We ran PET-OMat-S (machine-learned potential) on Hf2TiC2 (C2/m) and found that its shear modulus (Hill average) is 117.2 GPa, its Young's modulus (Hill average) is 286.6 GPa, its Poisson's ratio (Hill average) is 0.223, its longitudinal speed of sound in a polycrystal is 5.701 km/s, its transverse speed of sound in a polycrystal is 3.406 km/s and its elastic Debye temperature is 464.5 K. When Cd<sub>5</sub>S<sub>3</sub>Se<sub>2</sub> (Immm) is calculated with r²SCAN, the volume is 21.4 Å³/atom. We ran r²SCAN on a (100) slab of Mg<sub>6</sub>AuZn (I4/mmm) (9.1-Å-thick slab) and found that its mean distance to the nearest neighbour is 2.856 Å, its distance between the film's outermost nuclei is 7.443 Å and its shortest distance between two atoms is 2.719 Å. We ran GGA-PBEsol on TiPdAu (I4mm) and found that its bulk modulus is 186 GPa. When nickel at the rhodium position in CaAgRhH<sub>6</sub> (F-43m) (substitution level 1/4) is calculated with r²SCAN, the substitution energy is 2.13 eV. When Ti<sub>3</sub>InS<sub>6</sub> (P-3m1) is calculated with GFN1-xTB (tight binding), the density of states within about 0.4 eV of the Fermi level is 1.703 states/eV per atom. We ran LAK on Hf<sub>3</sub>ZrIr<sub>4</sub>Sb<sub>4</sub> (P-42m) and found that its density of states within about 0.4 eV of the Fermi level is 0.199 states/eV per atom. When a (100) slab of Pb<sub>2</sub>AuI<sub>7</sub> (P-1) (12.9-Å-thick slab) is calculated with PBEsol+D3(BJ), the computed band gap is 0.85 eV. We ran r²SCAN on ScCo<sub>4</sub>Zn (F-43m) and found that its lattice constant a is 6.761 Å. When KAuSe (Cmcm) is calculated with r²SCAN, the volume is 30.0 Å³/atom. In experiments on it, the volume is 29.27 Å³/atom (diffraction). When the neutral barium vacancy (20-fold site) in Ba<sub>3</sub>Au<sub>2</sub>In<sub>7</sub> (C2/m) (36-atom supercell) is calculated with GGA-PBEsol, the density of states within about 0.4 eV of the Fermi level is 0.499 states/eV per atom. When Cs<sub>2</sub>TeCl<sub>4</sub>I<sub>2</sub> (I4/mmm) is calculated with GW (G0W0@PBEsol), the computed smallest direct gap is 3.513 eV. When niobium at the tungsten position in α-WP<sub>2</sub> (substitution level 1/12) is calculated with PBEsol+DMFT, the largest lasting moment of a d shell in the paramagnet is 0.096 μB and the largest instantaneous moment of a d shell is 1.699 μB. We ran PET-OMat-S (machine-learned potential) on the neutral copper vacancy in Ni<sub>4</sub>CuAl<sub>3</sub> (P4/mmm) (relative to the pure elements, supercell of 32 atoms) and found that its defect formation energy is 1.21 eV. When Ti<sub>2</sub>W<sub>2</sub>CoPt<sub>3</sub>Si<sub>8</sub> (C2/m) is calculated with GGA-PBEsol (remark: doubtful: the cell and its end members may not have kept one structure), the energy of mixing from TiWPt2Si4 and TiWCo2Si4 in the P2/m structure is 2.163 meV/atom. We ran r²SCAN+D3(BJ)-ATM on ZrNb<sub>5</sub>Mo<sub>10</sub> (I-42m) (small pair separation) and found that its density of states within about 0.4 eV of the Fermi level is 0.603 states/eV per atom and its interaction energy of the pair (negative for attraction) is 0.002 eV. When silicon at the aluminum position (3-fold site) in RhAl<sub>3</sub> (P6<sub>3</sub>/mmc) (substitution level 1/24) is calculated with r²SCAN, the density of states within about 0.4 eV of the Fermi level is 0.223 states/eV per atom. We ran GGA-PBEsol on In<sub>5</sub>NAs<sub>3</sub>Sb (Cm) and found that its volume is 26.1 Å³/atom. When a (100)-oriented film of SrZn<sub>2</sub>As<sub>2</sub> (approximately 8 Å thick, indexed in the ordered unit cell, with Bi on the outermost As sites) is calculated with r²SCAN, the density of states within about 0.2 eV of the Fermi level is 0.393 states/eV per atom. When Hf substituting for Ti (site 1 of 3) in Ti5RuFe4 (P4/mmm) (1 in 20) is calculated with r²SCAN+rVV10, the density of states within about 0.4 eV of the Fermi level is 0.317 states/eV per atom. When Ag<sub>8</sub>Al<sub>3</sub>Ga<sub>3</sub> (Pm) is calculated with r²SCAN, the mean distance from Al to its 12 nearest neighbours is 2.857 Å and the mean distance from Ga to its 12 nearest neighbours is 2.863 Å. We ran PBEsol+DMFT on TlFeSe<sub>2</sub> (C2/m) (remark: not the ground state) and found that its largest lasting moment of a d shell in the paramagnet is 1.067 μB, its largest instantaneous moment of a d shell is 2.095 μB and its mass enhancement of the quasiparticles is 2.058. When Nb<sub>6</sub>Si<sub>5</sub> (C2/c) is calculated with HSE, the density of states within about 0.4 eV of the Fermi level is 0.412 states/eV per atom. We ran GGA-PBEsol on Hf<sub>3</sub>Cr<sub>2</sub>N<sub>5</sub> (I4/mmm) and found that its net moment is 0.52 μB/atom.